DFT results

C40 TaGe2, ε_[0001] = +1%, uniaxial
functional: GGA-PBEsol
DOS near EF (about ±0.2 eV): 0.380 states/eV per atom
elastic strain energy: 1.962 meV/atom
axial stress under uniaxial loading (tensile positive): 3.933 GPa

CuAgAl (space group Pmmm)
functional: DFT-LDA
DOS near EF (about ±0.2 eV): 0.352 states/eV per atom
mean Fermi velocity ⟨vF⟩: 9.136 10⁵ m/s

GaY2BAs4 (space group Pm)
functional: GGA-PBEsol
DOS near EF (about ±0.2 eV): 0.172 states/eV per atom

FeSe, two-dimensional structure, isotropic in-plane strain of +0.8%
functional: GGA-PBE
remark: doubtful
DOS near EF (about ±0.2 eV): 0.657 states/eV per atom
elastic strain energy: 0.861 meV/atom
mean normal membrane stress (tension positive): 0.624 N/m

Cd3In (space group Immm), ε_[100] = -0.8%, uniaxial
functional: GGA-PBEsol
DOS near EF (about ±0.2 eV): 0.316 states/eV per atom
mean Fermi velocity ⟨vF⟩: 12.53 10⁵ m/s
axial stress under uniaxial loading (tensile positive): -0.954 GPa

TiReSe4 (space group P-6m2)
functional: GGA-PBEsol
DOS near EF (about ±0.2 eV): 0.748 states/eV per atom
highest spin moment of any atom: 0.000 μB

CV2 (space group P-3m1)
functional: r²SCAN
DOS near EF (about ±0.2 eV): 0.410 states/eV per atom
mean Fermi velocity ⟨vF⟩: 2.429 10⁵ m/s

rock salt ZrN (space group Fm-3m), ε_[110] = -1%, uniaxial
functional: GGA-PBEsol
DOS near EF (about ±0.2 eV): 0.322 states/eV per atom
mean Fermi velocity ⟨vF⟩: 10.36 10⁵ m/s
elastic strain energy: 1.254 meV/atom
axial stress under uniaxial loading (tensile positive): -3.375 GPa

L10 FePt (space group P4/mmm), +0.8% biaxial strain in the (001) plane
functional: DFT-LDA
DOS near EF (about ±0.2 eV): 0.725 states/eV per atom
mean Fermi velocity ⟨vF⟩: 4.538 10⁵ m/s
spin polarization around the Fermi energy: -38.63 %
highest spin moment of any atom: 2.865 μB
experiment: FePt (P4/mmm): ordered moment = 2.8 μB (for Fe, by neutron diffraction, on a bulk sample)

fluorite-type Al2Cu, -0.5% isotropic strain within the (111) plane
functional: WC
DOS near EF (about ±0.2 eV): 0.280 states/eV per atom
mean Fermi velocity ⟨vF⟩: 11.27 10⁵ m/s

CoAgAl2 (space group P4/mmm), -3.6% isotropic strain within the (001) plane
functional: GGA-PBE
DOS near EF (about ±0.2 eV): 0.391 states/eV per atom
mean Fermi velocity ⟨vF⟩: 5.820 10⁵ m/s
spin polarization around the Fermi energy: 31.99 %
highest spin moment of any atom: 0.373 μB

As3Se2S (space group P-3m1)
functional: PBE+D3(BJ)
DOS near EF (about ±0.2 eV): 0.552 states/eV per atom